Benchmark for Li2BaSi (Pmmn)

Density. Calculations give 3.01 g/cm³ with DFT (r2SCAN), 3.002 g/cm³ with DFT-PBE, 3.04 g/cm³ with hybrid DFT (HSE06) and 3.04 g/cm³ with r²SCAN+rVV10. Measurements give 2.95 g/cm³ (experimental) and 2.99 g/cm³ (X-ray density).

Volume. Calculations give 24.91 Å³/atom with MACE-MPA-0 (machine-learned potential), 24.79 Å³/atom with DFT-PBE, 24.49 Å³/atom with hybrid DFT (HSE06), 24.75 Å³/atom with DFT (r2SCAN), 24.5 Å³/atom with PET-MAD-S 1.6 (machine-learned potential) and 24.45 Å³/atom with r²SCAN+rVV10. Measurements give 25.00 Å³/atom (diffraction).